Calculated properties

r2SCAN meta-GGA gives ScNbS₄ (P2/c) (remark: without LO-TO splitting) a maximum zone-center phonon frequency (no LO-TO splitting) of 421 cm⁻¹.

GAM gives Hg3ZnTe4 (I-42m) a volume of 37.3 Å^3/atom.

DFT-LDA gives NaTaO2 (P63/mmc) a volume of 10.5 Å^3/atom.

DFT (PBEsol) predicts that PdSn2 (Fm-3m) has a volume of 22.3 Å^3/atom. As measured, PdSn2 (I41/acd) has a volume of 21.37 Å³/atom (diffraction).

DFT-LDA gives LaAgOS (Cmme) (at the lattice parameters of LaAuOS) a calculated electronic band gap of 1.38 eV.

WC predicts that Ba₂SrAs₂O₈ (R-3m) has a me* of 0.40 m_e.

r2SCAN meta-GGA gives TiZrNi (I4mm) a formation energy of -0.24 eV per atom.

SevenNet-0 (machine-learned potential) gives Ag₂In (Cmcm) (under biaxial strain of -1.5% in the (001) plane) (remark: without LO-TO splitting) a maximum zone-center phonon frequency (no LO-TO splitting) of 127 cm⁻¹.

r2SCAN meta-GGA predicts that Ga₃AsSb₂ (P3m1) (external pressure of 2 GPa) has a calculated electronic band gap of 0.00 eV.

HSE06 hybrid DFT predicts that HfPb2SiO8 (I-4m2) (on the lattice of HfSn2SiO8) has a calculated minimum direct band gap of 3.341 eV.

HSE06+D3 gives Li₂TiI₆ (R-3) a density ρ of 4.588 g/cm^3, an average nearest-neighbour interatomic distance of 2.784 Å, a lattice parameter a of 7.102 Å, a unit cell dimension c of 20.47 Å and an average distance from the Ti site to its 6 nearest neighbors of 2.744 Å.

HISS gives ordered CsAuSe₀.₅Te₀.₂₅S₀.₂₅ (Imm2) a volume of 38.2 Å^3/atom.

DFT (PBEsol) predicts that LaSb₂O₄Br (P4/mmm) has a single-crystal elastic constant C13 of 33.54 GPa, a single-crystal elastic constant C33 of 85.65 GPa, a single-crystal elastic constant C44 of 20.36 GPa, a polycrystalline Poisson's ratio ν (Hill average) of 0.282, a polycrystalline longitudinal sound velocity of 4.348 km/s and a transverse elastic wave velocity in the polycrystal of 2.394 km/s.

r2SCAN+rVV10 predicts that SrAgPd₂Ga (I-4m2) has a formation energy of -0.45 eV per atom.

r2SCAN meta-GGA gives LiScPtSi (F-43m) a volume of 14.7 Å^3/atom.

DFT (PBEsol) gives Cs3RbPd2Se4 (C2) (remark: doubtful) a static relative permittivity of 10.3.

WC predicts that Cd₃S₂Se (P6₃mc) has a calculated electronic band gap of 0.82 eV.

r2SCAN meta-GGA predicts that ordered Ga₀.₅In₀.₅S₀.₅Se₀.₅ (R3m) (remark: doubtful: the cell may not be fully relaxed) has a volume of 22.2 Å^3/atom.

r2SCAN+D4 gives zinc-blende MgTe a volume of 33.3 Å^3/atom. When MgTe (P63mc) is measured, the volume is 32.42 Å³/atom (diffraction).

r2SCAN+D3(BJ) predicts that Bi₃SbS₄Br₄ (P1) (+2.4% (100) biaxial strain, out-of-plane dimension fixed) (remark: without LO-TO splitting) has a maximum zone-center phonon frequency (no LO-TO splitting) of 323 cm⁻¹.

DFT (PBEsol) gives Zn₂HgAsI₃ (Pm) a K0 of 19 GPa.

r2SCAN meta-GGA gives Gd3Na2InS6 (C2/m) a volume of 24.6 Å^3/atom.

r2SCAN+D4 gives Zn₂CdAl₂Se₆ (P1) a hole effective mass (harmonic mean over directions) of 1.022 m_e.

HISS gives Pb2HgSnSe4 (P2/m) a DOS within ~0.2 eV of EF of 0.045 states/eV per atom.